Calculated properties

compound, symmetry, measured, functional, result
Pb5Ba3S8, "R3m, #160", -, r2SCAN meta-GGA, averaged effective mass of the heavier carrier type (electron or hole) 0.41 m0
HgKAs, "P6_3/mmc, #194", volume = 29.24 Å³/atom (diffraction), r2SCAN meta-GGA, average volume per atom 30 Å³/atom
ZrHg2F8, "I-42m, #121", -, HSE06 hybrid DFT, calculated E_gap 4.5 eV
ordered NbPtGa0.5Al0.5, "P-4m2, #115", -, HSE06 hybrid DFT, calculated minimum vertical gap between the valence and conduction bands 0.74 eV; density 10.25 g/cc; E_compound − E_competing phases 39 meV per atom
Cu4Pr2CaP4, "P-3m1, #164", -, r2SCAN meta-GGA, average volume per atom 19 Å³/atom
WOI3, "Immm, #71", -, r2SCAN+rVV10, density 6.41 g/cc; cohesion energy 3.88 eV/atom
Mo2ScB6, "C2/m, #12", -, DFT (PBEsol), net spin moment 0.0 μB/atom
half-Heusler LiCdAs, F-43m, -, G0W0 from r2SCAN, "smallest direct energy gap from single-shot GW with r²SCAN orbitals and eigenvalues 0.68 eV; energy difference between the lowest direct and fundamental quasiparticle gaps (G₀W₀, r²SCAN starting point) 0.00 eV"
AlW2B4, "Immm, #71", -, DFT (PBE), average volume per atom 10 Å³/atom
Ag3IBr3Cl, "Aem2, #39", -, r2SCAN+rVV10, density 5.68 g/cc; E_compound − E_competing phases 46 meV per atom; cohesion energy 2.45 eV/atom
bromide of Millon's base (Hg2NBr), -, -, HSE06 hybrid DFT, calculated minimum vertical gap between the valence and conduction bands 2.47 eV
Bi2Rh2Rb, "I4/mmm, #139", -, r2SCAN+rVV10, average volume per atom 27 Å³/atom